{"formula": "Al3GaAs4", "sg": "P-43m", "xc": "DFT-PBE", "B0 [GPa]": 66}
{"formula": "C11b NbSi2", "sg": "I4/mmm", "case": "Zr substituting for Nb, 1 in 9", "xc": "PET-OMat-S (machine-learned potential)", "substitution energy [eV]": 0.30}
{"formula": "ScAl2N3", "sg": "P-3m1", "case": "(10-10) surface, 9.1 Å film", "xc": "hybrid DFT (HSE06)", "calculated smallest valence-to-conduction band gap at the same k-point [eV]": 2.369}
{"formula": "GaAl6BP8", "sg": "P-42m", "case": "neutral phosphorus vacancy (next to 1 B), 32-atom cell", "xc": "DFT-PBE", "largest displacement magnitude among host-lattice atoms [Å]": 0.573}
{"formula": "Zr2N2ClBr", "sg": "R3m", "xc": "PBE+D3(BJ)", "mean atomic volume [A^3/atom]": 17.9}
{"formula": "Ti2AlN MAX phase", "case": "indium-for-aluminum substitution, 1 in 8", "xc": "PET-OMAD-S (machine-learned potential)", "substitution energy [eV]": 0.37}
{"formula": "B3N2P", "sg": "R32", "case": "silicon-for-nitrogen substitution (site 2 of 2), 1 in 12", "xc": "PBE+D3(BJ)", "mean dopant–neighbour distance over the 3 closest atoms [Å]": 2.098, "ΔV_atom/V_atom [%]": 4.449}
{"formula": "Cs3NbO8", "sg": "I-42m", "case": "neutral cesium vacancy (12-fold site), 48-atom cell, from the pure elements", "xc": "DFT (r2SCAN)", "E_form [eV]": 4.31}
{"formula": "zinc-blende GaAs", "sg": "F-43m", "case": "(110) surface, 16.3 Å film", "xc": "HSE06@PBE", "electron affinity (EA) [eV]": 4.00, "observed": "electron affinity 4.07 eV (single crystal, (110) face, photoelectric threshold minus gap)"}
{"formula": "In", "sg": "I4/mmm", "case": "(001) slab, 4.5 Å film", "xc": "DFT-PBEsol", "average nearest-neighbour interatomic distance [Å]": 3.304, "vertical distance between the film's topmost and bottommost nuclei [Å]": 2.292}
{"formula": "HfZr2Se6", "sg": "P-31m", "case": "two-dimensional crystal, 1 layer", "xc": "PBE+D3(BJ)", "average nearest-neighbour interatomic distance [Å]": 2.677, "thickness between the outermost atoms [Å]": 3.183, "lattice parameter a [Å]": 6.483}
{"formula": "PdAuSn8", "sg": "C222", "xc": "PET-OMAD-S (machine-learned potential)", "Hill shear modulus [GPa]": 11.62, "polycrystalline Young's modulus (Hill) [GPa]": 32.77, "VRH Poisson's ratio": 0.410, "polycrystalline P-wave velocity [km/s]": 2.977, "shear sound speed (polycrystalline) [km/s]": 1.161, "θD from the mean sound velocity [K]": 135.6}
{"formula": "2H-CuGaO2", "sg": "P63/mmc", "case": "fluorine-for-oxygen substitution, 25% F", "xc": "PBE0", "calculated gap between the highest occupied and lowest unoccupied levels [eV]": 0.000}
{"formula": "orthorhombic MgSiN2", "sg": "Pna21", "case": "(010) surface, 9.7 Å film", "xc": "HSE06@PBE", "calculated smallest valence-to-conduction band gap at the same k-point [eV]": 4.368, "observed": "MgSiN2 (Pna21): smallest direct gap 6.35 eV (film, optical transmittance)"}
{"formula": "Cd2HgZn2S5", "sg": "R3m", "case": "(11-20) slab, 4.0 Å film", "xc": "PET-MAD-S 1.6 (machine-learned potential)", "surface energy per unit area [J/m²]": 0.32}
{"formula": "Hf2Au", "case": "(110)-oriented slab, about 9 Å thick, with Cd for the outermost Au", "xc": "DFT-PBEsol", "average nearest-neighbour interatomic distance [Å]": 2.870, "nearest-neighbor distance between a substituted site and the rest of the film [Å]": 3.010}
{"formula": "Ga3AlAs2Sb2", "sg": "R3m", "case": "neutral antimony vacancy (next to 4 Ga), 32-atom cell, from the pure elements", "xc": "PW91", "remark": "doubtful: it includes the strain energy of another functional's geometry", "E_form [eV]": 2.37}
{"formula": "AlSb", "sg": "F-43m", "case": "(110) slab, 6.5 Å film", "xc": "DFT-PBEsol", "E_vac − EF [eV]": 4.97, "observed": "work function 4.86 eV (single crystal, (110) face, 300 K)"}
{"formula": "Sb2SeTe2", "sg": "R3m", "case": "two-dimensional crystal, 2 layers", "xc": "r2SCAN+D4", "remark": "doubtful", "valence band maximum below the vacuum level [eV]": 5.36}
{"formula": "CuZnO2", "case": "(110)-oriented slab, about 8 Å thick ({110} on the underlying tetragonal axes), with Mg for the outermost Cu", "xc": "optB88-vdW", "remark": "doubtful: the run may have ended in a false, metastable or unconverged electronic or spin state", "largest atomic spin magnetic moment [μ_B]": 0.000}
{"formula": "KRb3H4", "sg": "Pm-3m", "xc": "DFT-PBEsol", "polycrystalline P-wave velocity [km/s]": 3.224, "shear sound speed (polycrystalline) [km/s]": 1.961, "θD from the mean sound velocity [K]": 220.3}
{"formula": "HCdOCl", "sg": "P63mc", "xc": "DFT (r2SCAN)", "calculated largest energy gap near the Fermi level [eV]": 3.117, "calculated gap between the highest occupied and lowest unoccupied levels [eV]": 3.117}
{"formula": "ThIrGa", "sg": "P31m", "case": "ruthenium-for-iridium substitution (next to 3 Ga and 6 Th), 1 in 9", "xc": "DFT (r2SCAN)", "lattice parameter a [Å]": 7.205, "c [Å]": 4.100, "mean dopant–neighbour distance over the 9 closest atoms [Å]": 2.921, "ΔV_atom/V_atom [%]": -0.312}
{"formula": "IrNiGeSi", "sg": "Pmn21", "case": "(100) surface, 5.3 Å film", "xc": "WC", "near-Fermi-level density of states (DOS, window half-width ≈ 0.2 eV) [states/eV per atom]": 0.497}